At the DFT (PBEsol) level, a neutral Si_{Rh} center in Rh₂SrSiAs in I4mm, no. 107 (supercell size: 25 atoms) shows a density of states within about 0.4 eV of the Fermi level of 0.463 states/eV per atom. At the PET-MAD-S 1.6 (machine-learned potential) level, Y₃Ca₃AsP₂S₃ in Cm, no. 8 shows a transverse speed of sound in a polycrystal of 3.468 km/s and an elastic Debye temperature of 397.0 K. At the DFT (PBEsol) level, the (001) surface of Pd2Au4In3 in C2/c (7.6 Å film) shows a surface energy of 0.95 J/m². At the PET-OMAD-S (machine-learned potential) level, a neutral V_{Sc} center in AlInScY in F4̄3m, no. 216 (relative to the pure elements, supercell of 32 atoms) shows a defect formation energy of 1.71 eV. At the r²SCAN+SOC level, the (110) surface of Ca2LaRh in Cmcm (11.2 Å film) shows a density of states within about 0.2 eV of the Fermi level of 0.761 states/eV per atom. At the PET-MAD-S 1.6 (machine-learned potential) level, a (1 0 0)-oriented surface of In₂Ir in I4/mcm, no. 140 (t_film = 12.8 Å) shows a surface energy of 1.15 J/m². At the DFT (PBEsol) level, VBaF₆ in R3̄, no. 148 shows a largest spin moment on one atom of 0.940 μB. At the HSE06 hybrid DFT level, Pt substituting for Sc (site 1 of 2) in Sc2S3 in Fddd (1 in 16) shows a substitution energy of 5.58 eV. According to PBEsol+DMFT, a Mn_{Ru} center (site 6 of 6) in Co₃IrRu₃ in P3m1, no. 156 (dopant: Mn, 16.7%) has a largest lasting moment of a d shell in the paramagnet of 0.895 μB and a largest instantaneous moment of a d shell of 2.286 μB. According to rev-vdW-DF2, a Ga_{Sn} center (14-fold site) in Sn₃Nb₄ in I4/mmm, no. 139 (1 in every 15 substituted) has a density of states within about 0.4 eV of the Fermi level of 0.587 states/eV per atom. At the MACE-MPA-0 (machine-learned potential) level, a neutral Rbᵢ center in PdRb₂Cl₃I in Amm2, no. 38 (relative to the pure elements, supercell of 28 atoms) shows a defect formation energy of -2.03 eV. According to DFT-LDA, In₂Ba₃As₄ in C2/m, no. 12 has a density of states within about 0.4 eV of the Fermi level of 0.110 states/eV per atom. At the HSE06 hybrid DFT level, Mo₃Nb in Immm, no. 71 shows a computed band gap of 0.00 eV. At the BEEF-vdW level, a neutral V_{Pt} center (site 3 of 3) in Ag₃Pt₅ in Cmmm, no. 65 (supercell of 32 atoms, under platinum-rich conditions) (remark: doubtful: it includes the strain energy of another functional's geometry) shows a defect formation energy of 0.71 eV. According to DFT-LDA, a (1 1 0)-oriented surface of Zn₂SnO₄ (zinc orthostannate) in Cmmm, no. 65 (t_film = 9.6 Å) has a surface energy of 0.75 J/m². In experiments on undoped AgAlS2 (I-42d), the band gap is 3.13 eV (single crystal, room-temperature gap). According to HSE06 hybrid DFT, a Na_{Ag} center in chalcopyrite silver aluminium sulfide (1 in every 10 substituted) has a computed widest gap near the Fermi level of 3.213 eV and a computed gap between filled and empty levels of 3.213 eV. Measurements on Si0.4Ge0.6 (alloy, amorphous) find an optical gap of 1.53 eV (film, hydrogenated (about 10 at.% H), E04 gap (absorption 10^4 cm-1), photothermal deflection spectroscopy). According to DFT (PBEsol), a Ga_{Ge} center (site 1 of 3) in Ge₃Si₂ in C2/c, no. 15 (1 in every 18 substituted) has a computed widest gap near the Fermi level of 0.301 eV and a computed gap between filled and empty levels of 0.000 eV. At the HSE06 hybrid DFT level, AuLa₃S₆ in P1̄, no. 2 shows a computed band gap of 1.69 eV. At the DFT-LDA level, Sc3Hf2N4 in C2/m shows a density of states within about 0.4 eV of the Fermi level of 0.314 states/eV per atom. At the DFT-LDA level, the (100) surface of TiMo2Ga2 in P4/mbm (10.0 Å film) shows a work function of 4.57 eV. At the PET-OMAD-S (machine-learned potential) level, IrAl₇Pd₈ in P1, no. 1 (dopants close together) shows an interaction energy of the pair (negative for attraction) of -0.249 eV. At the HSE06 hybrid DFT level, a (1 0 0)-oriented surface of MnSrGe in P4/nmm, no. 129 (t_film = 6.0 Å) shows a density of states within about 0.2 eV of the Fermi level of 0.300 states/eV per atom, a spin polarisation near the Fermi level of 50.98 % and a largest spin moment on one atom of 3.600 μB. According to r²SCAN+SOC, W substituting for Ta in TiTa2B4 in Immm (1 in 10) has a density of states within about 0.4 eV of the Fermi level of 0.206 states/eV per atom. According to TPSSh, a Mn_{V} center in tetragonal scheelite BVO in I4₁/a, no. 88 (1 in every 4 substituted) has a computed widest gap near the Fermi level of 2.211 eV, a computed gap between filled and empty levels of 2.211 eV, a net spin moment of the cell of 2 μB and a largest spin moment on one atom of 1.645 μB. At the r²SCAN+D3(BJ) level, a (1 0 0)-oriented surface of PtMg₂SrSi in I4mm, no. 107 (t_film = 8.8 Å) shows a density of states within about 0.2 eV of the Fermi level of 0.439 states/eV per atom. According to vdW-DF3-opt1, a (112̄0)-oriented slab of InNbS₂ (t ≈ 8 Å, outermost Nb atoms replaced with Ta) has a computed band gap of 0.00 eV. According to OFR2, Ta3RuSe8 in Cm has a density of states within about 0.4 eV of the Fermi level of 0.449 states/eV per atom. According to DFT (PBEsol), a (1 1 0)-oriented surface of AlIrMnNb in F4̄3m, no. 216 (t_film = 4.3 Å) has a net moment of 0.46 μB per atom. At the DFT-LDA level, a (101̄1)-oriented surface of Ti₂Se₃ in R3̄c, no. 167 (t_film = 10.3 Å) shows a work function of 5.19 eV. According to HSE06 hybrid DFT, NbRuO₄ in P4̄2₁m, no. 113 has a computed band gap of 0.00 eV. At the r²SCAN+D3(BJ)-ATM level, SnCs₂Cl₂At₂ in I4/mmm, no. 139 shows an energy of formation of -1.62 eV per atom. According to HSE06 hybrid DFT, a Ti_{Nb} center (site 2 of 2) in MgGeNb₂O₈ in Cm, no. 8 (1 in every 8 substituted) (remark: doubtful: the run may have ended in a false, metastable or unconverged electronic or spin state) has a computed widest gap near the Fermi level of 4.686 eV, a computed gap between filled and empty levels of 0.000 eV, a net spin moment of the cell of 0.000 μB and a largest spin moment on one atom of 0.000 μB.